DFT results

* ZnCo2O4 (zinc cobaltite) (#227): HSE06+D3 (remark: the highest of several) zone-center LO phonon frequency 764 cm-1
* B20 iron monosilicide: revPBE isotropic modulus of rigidity 138 GPa, polycrystalline Young's modulus E 340 GPa, isotropic Poisson's ratio 0.230, C11 372 GPa, C12 130 GPa, C13 130 GPa; vs experimental value: shear modulus 116.5 GPa (ultrasonic interferometry with synchrotron X-rays), Young's modulus 312 GPa (polycrystal, 273 K, flexural resonance), C11 316.7 GPa (single crystal, 300 K), C12 113 GPa (single crystal, 300 K)
* alpha-dibismuth trimolybdenum dodecaoxide: r2SCAN+D4 a-axis length 7.686 Å, lattice constant b 11.410 Å, cell length c 11.874 Å, interaxial angle β 114.84 °
* pyrophanite (manganese(II) titanate) (#148): revPBE+D3 (remark: D3 may have made this false) a-axis length 5.146 Å, cell length c 14.278 Å; vs experimental value: a = 5.155, c = 14.18 Å (pyrophanite, ilmenite type, 298 K, X-ray diffraction)
* orthopyroxene-type manganese metagermanate: r2SCAN+D3 (remark: D3 may have made this false) V/N 12 Å³ per atom; vs experimental value: volume 12.07 Å³/atom (diffraction)
* FeGe2 (I4/mcm): PBEsol Fe spin moment 1.36 Bohr magnetons; vs experimental value: ordered moment 1 μB (for Fe, 4.2 K, approximate)
* Cu3Au-type HfRh3: rev-vdW-DF2 E_f -0.8 eV/atom
* LuCo3B2 (#191): r2SCAN+D3 a-axis length 4.949 Å, cell length c 2.922 Å; vs experimental value: a = 4.959, c = 3.035 Å (298 K)
* Li2O (Fm-3m): LDA E_f -2.1 eV/atom; vs experimental value: formation enthalpy -2.058 eV/atom (fluorite type, 298 K)
* CdCl2-type cobalt dichloride: revPBE+D3 (remark: D3 may have made this false) electronic dielectric constant 6.49
* Pb4(BO3)2(SO4) (P21/c): rVV10 calculated band gap E_g 2.7 eV; vs experimental value: band gap 4.03 eV (monoclinic)
* RbAuCl4 (rubidium tetrachloroaurate(III)) (#15): r2SCAN a-axis length 12.443 Å, lattice constant b 5.890 Å, cell length c 9.961 Å, interaxial angle β 101.26 °; vs experimental value: b = 5.902 Å (crystal structure determination, on the paper's own axes)
* FeSiO3 (iron(II) metasilicate) (#61): r2SCAN a-axis length 5.242 Å, lattice constant b 18.509 Å, cell length c 9.027 Å; vs experimental value: a = 5.236 Å (293 K, powder X-ray diffraction, on the paper's own axes)
* scheelite-type BaMoO4 (I41/a): vdW-DF3-opt2 C33 86.2 GPa, C44 28.9 GPa, C66 35.6 GPa
* InP (indium(III) phosphide): HSE06+D3 (remark: without LO-TO splitting) highest-frequency Γ mode without LO–TO splitting 315 cm-1; vs experimental value: highest zone-centre phonon 305 cm⁻¹ (zinc blende, single crystal, 300 K, Raman scattering)
* antifluorite dimagnesium germanide: optB86b-vdW E_f -0.3 eV/atom; vs experimental value: formation enthalpy -120 kJ/mol (most negative of the published measurements)
* Heusler Mn2VGa (#225): optB86b-vdW V/N 12 Å³ per atom; vs experimental value: volume 14.15 Å³/atom (diffraction)
* trigonal trimagnesium diantimonide: PET-MAD (a learned potential that was trained on r2SCAN), at its own relaxed structure and not DFT's V/N 26 Å³ per atom; vs experimental value: volume 26.18 Å³/atom (diffraction)
* chalcopyrite cadmium germanium diarsenide (#122), geometry from r2SCAN plus rVV10 nonlocal correlation: r2SCAN+rVV10 with independent particles and HSE06's gap electronic dielectric constant 13.2; vs experimental value: electronic permittivity 12.253 (chalcopyrite, in the basal plane)
* TlAsSe2 (#14): BEEF-vdW (remark: it relaxed far from the starting structure) a-axis length 6.565 Å, lattice constant b 25.274 Å, cell length c 13.182 Å, interaxial angle β 109.74 °
* Li2GeO3 (lithium metagermanate) (#36): BLYP a-axis length 9.728 Å, lattice constant b 5.561 Å, cell length c 4.987 Å; vs experimental value: a = 9.634, b = 5.481, c = 4.843 Å (diffraction, on the paper's own axes)
* AlCl3 (aluminum trichloride) (#12): r2SCAN V/N 23 Å³ per atom; vs experimental value: volume 22.09 Å³/atom (diffraction)
* Lu (lutecium) (#194): rev-vdW-DF2 V/N 28 Å³ per atom; vs experimental value: volume 29.50 Å³/atom (diffraction)
* chalcocyanite (copper sulphate): LAK E_f -1.3 eV/atom; vs experimental value: formation enthalpy -771.4 kJ/mol (298 K)